compound & symmetry & case & functional & remark & result & experiment \\
\hline
Ge1 In1 Ti3 & No. 221 & - & PET-OMAD-S (machine-learned potential) & - & shear modulus (Hill average) 27.98 GPa; Young's modulus (Hill average) 76.55 GPa; elastic constant C11 232.7 GPa; elastic constant C12 28.39 GPa; elastic constant C44 6.88 GPa; Poisson's ratio (Hill average) 0.368 & - \\
SrGaSiH & P3m1 & +3.6% biaxial strain in the (0001) plane & DFT-PBEsol & - & elastic constant C44 41.79 GPa; energy relative to the unstrained cell 22.62 meV/atom; mean in-plane stress, positive in tension 5.264 GPa; Poisson's ratio (Hill average) 0.143; longitudinal speed of sound in a polycrystal 4.827 km/s; transverse speed of sound in a polycrystal 3.116 km/s & - \\
antifluorite potassium sulfide & - & - & DFT-PBE & - & computed band gap 2.35 eV & - \\
Co1 V3 & No. 223 & - & DFT-r2SCAN & - & volume 12.3 Å³/atom & - \\
tetragonal lanthanum dicarbide & No. 139 & +2% axial strain in the [110] direction & MACE-MPA-0 (machine-learned potential) & - & volume 17.4 Å³/atom & unstrained LaC2 (I4/mmm): volume = 16.95 Å³/atom (diffraction) \\
beta-cristobalite SiO2 & I-42d & - & GW (G₀W₀@PBE) & - & computed smallest direct gap 8.930 eV & SiO2 (P42/mnm): optical gap = 8.75 eV (single crystal, 290 K, optical absorption threshold) \\
La2PTe & P4/mmm & - & PET-OMAD-S (machine-learned potential) & - & shear modulus (Hill average) 19.01 GPa; Young's modulus (Hill average) 52.03 GPa; highest zone-centre vibration of the computed cell 179.5 cm⁻¹; energy of mixing from LaTe and LaP in the Fm-3m structure 26.31 meV/atom; Poisson's ratio (Hill average) 0.368; longitudinal speed of sound in a polycrystal 3.879 km/s & - \\
B1 Ga1 N1 P1 & No. 156 & (0001) plane strained biaxially by -3% & DFT-r2SCAN & - & mean electron mass 0.24 m_e & - \\
Ca3 La1 & No. 221 & - & r2SCAN+D4 & - & energy of mixing from Ca and La in the Fm-3m structure 130.8 meV/atom & - \\
Cu2 Ni1 Pt1 & No. 216 & - & DFT-PBEsol & without LO-TO splitting & top optical phonon 225 cm-1 & - \\
TaP & I41md & - & DFT-HSE06 & - & computed band gap 0.00 eV & band gap = 0 eV (metallic, no gap) \\
Mo2 P1 Sb1 & No. 187 & - & DFT-r2SCAN & - & phonon-limited resistivity at 300 K 22.9 μΩ cm & - \\
Au1 Ge1 In1 Pd1 & No. 156 & - & DFT-PBEsol & - & energy of formation -0.26 eV/atom & - \\
LaHg2 & P6/mmm & - & DFT (LDA) & - & density of states within about 0.2 eV of the Fermi level 0.677 states/eV per atom; mean Fermi velocity 5.581 10⁵ m/s & - \\
CaGeN2 & R-3m & - & DFT-PBEsol & without LO-TO splitting & top optical phonon 957 cm-1 & - \\
diamond cubic silicon & - & - & DFT-PBEsol & - & volume 20.0 Å³/atom & volume = 20.02 Å³/atom (diffraction) \\